At the r²SCAN level, PdAu2InBi (space group P3m1) shows an energy of formation of 0.0 eV/atom.
At the r²SCAN level, Hg4SiGe3 (space group R3m) shows a volume of 26 Å³/atom.
According to HSE06, NaMnAs₂ (space group I4/mmm) (at a pressure of 1.5 GPa) has a calculated band gap of 0.0 eV.
According to r2SCAN0, C₄₆H₂₆Br₆N₈O₁₂ (space group P-1) has a calculated band gap of 3.1 eV.
Experiment gives MgTe (F-43m) a band gap of 3.6 eV. At the vdW-DF3-opt1 level, NiAs-type MgTe (space group P6₃/mmc) shows a calculated band gap of 0.8 eV.
At the HSEsol level, RbTlSc₂S₄ (space group P-6m2) shows a calculated smallest direct gap of 3.092 eV.
At the MACE-MPA-0 (machine-learned potential) level, LuCrRh₆ (space group P4/mmm) shows a lowest optical phonon at the zone centre (negative if imaginary) of 89.37 cm⁻¹.
According to PBEsol, ordered Cu₂SnTe₂.₅S₀.₅ (space group Cm) has an energy of formation of -0.1 eV/atom.
At the PBEsol+DMFT level, PtNi4 (space group I4/mmm) shows a largest lasting moment of a d shell in the paramagnet of 0.371 μB, a largest instantaneous moment of a d shell of 1.054 μB and a mass enhancement of the quasiparticles of 2.177.
At the HSE06 level, MoAu₅ (space group P-62m) (ε_biax = +2% in the (0001) plane, all other strains zero) (remark: doubtful: the cells may be in different spin or electronic states, so their differences needn't come from the stated change) shows a density of states within about 0.2 eV of the Fermi level of 0.381 states/eV per atom, a spin polarisation near the Fermi level of -4.47 %, a largest spin moment on one atom of 2.892 μB, an energy relative to the unstrained cell of -4.451 meV/atom and a mean in-plane stress, positive in tension of 0.686 GPa.
According to r2SCAN+rVV10, C₄H₁₆Cl₆N₂Pt (space group Immm) (uniaxially strained by -2.4% along [100], zero transverse strain) (remark: doubtful) has a hole mass (harmonic mean over directions) of 4.635 m_e.
According to r2SCAN+D3(BJ), LuSe5 (space group Cmcm) (at 1.5 GPa) has a calculated band gap of 0.0 eV.
At the PBEsol level, tetragonal YC2 (space group I4/mmm) (-1% uniaxial strain along [110]) shows a density of states within about 0.2 eV of the Fermi level of 0.247 states/eV per atom, a mean Fermi velocity of 9.522 10⁵ m/s, an energy relative to the unstrained cell of 1.288 meV/atom and a uniaxial stress, positive in tension of -2.377 GPa.
According to r²SCAN, a nanosheet of NbSe₂Cl₂ (uniaxially strained in-plane by -2%, normal to a shortest lattice vector) has a calculated band gap of 1.5 eV.
At the optB88-vdW level, CS₂ (space group P4₂/mnm) shows a shear modulus (Hill average) of 1.83 GPa, a Young's modulus (Hill average) of 5.04 GPa, an elastic constant C11 of 7.29 GPa, an elastic constant C12 of 6.76 GPa and an elastic constant C13 of 5.95 GPa.
At the WC level, In₂Al₂NP₃ (space group Pmm2) shows a calculated band gap of 0.2 eV.